First-principles data

Calculations on NdPt2 in Fd-3m with PBE0 yield a unit-cell parameter a of 7.741 angstrom. Measurements on it find a = 7.694 Å (diffraction).
Calculations on Tl in P63/mmc with PBE+D3 yield a unit-cell parameter a of 3.504 angstrom and a c-axis length of 5.559 angstrom. In experiments on it, a = 3.457, c = 5.525 Å (α).